- AgAuIn2O4 [P-6m2], (11-20) surface, 8.2 Å film: MACE-MPA-0 (machine-learned potential) specific surface energy 0.77 J/m²
- InGaSc2N4 [P3m1], neutral gallium-on-indium antisite, 32-atom cell, from the pure elements: DFT (r2SCAN) defect formation enthalpy ΔHf -0.95 eV
- In2Al5 [C2/m]: DFT (LDA) volume 18.8 Å³ per atom
- Zr3CN2 [P-1]: DFT (PBEsol) cell length a 3.248 Å, lattice parameter b 5.629 Å, lattice parameter c 8.587 Å
- InGaPAs [P3m1], (11-20) face, 4.1 Å film: DFT (PBEsol) ionization potential 5.54 eV
- zinc-blende GaSb [F-43m], (110) surface, 4.3 Å film: DFT (LDA) ionization potential 4.98 eV; vs expt.: ionisation energy 4.76 eV (single crystal, (110) face, photoelectric threshold)
- ordered Ga0.25Al0.75N [P3m1], (11-20) face, 4.7 Å film: HSE06@PBE ionization potential 6.27 eV
- HfSiO4 [I41md]: rev-vdW-DF2 (remark: doubtful: it includes the strain energy of another functional's geometry) formation energy from the elements -3.14 eV/atom; vs expt.: HfSiO4 (I41/amd): formation enthalpy -2050 kJ/mol (powder, 298 K, drop solution calorimetry)
- PbBr2 [P3m1]: HSE06@PBE calculated band gap 3.29 eV; vs expt.: PbBr2 (Pnma): band gap 4.1 eV (8 K, two-photon excitation spectroscopy)
- Sb2Te3 [Pnma], 2D sheet, 3 layers: PBE+D3(BJ) ionization potential 4.44 eV
- Bi3SbTe6 [Cm], 2D sheet, 2 layers: rVV10 mh* (harmonic average over directions) 0.242 m_0
- Zr2CS MAX phase [P63/mmc], substitutional selenium impurity at the sulfur site, 1 in 8: PET-OMat-S (machine-learned potential) substitution energy E_sub 0.77 eV
- PdTiMoS6 [Cm], 2D sheet, 2 layers: r²SCAN+rVV10 (remark: doubtful) electron work function 5.81 eV
- Cs4Na3LiSi2O8 [P1]: DFT (PBEsol) me* 0.40 m_0
- Mo3CrN4 [P-3m1], substitutional vanadium impurity at the chromium site, 1 in 4: DFT (PBEsol) (remark: doubtful) substitution energy E_sub -1.34 eV
- HfZrN2 [P4/mmm], O substituting for N (next to 2 Hf and 4 Zr), under +1% of biaxial strain in the (001) plane, 1 in 16: DFT (r2SCAN) (remark: doubtful: it includes the strain energy of another functional's geometry) substitution energy E_sub -1.28 eV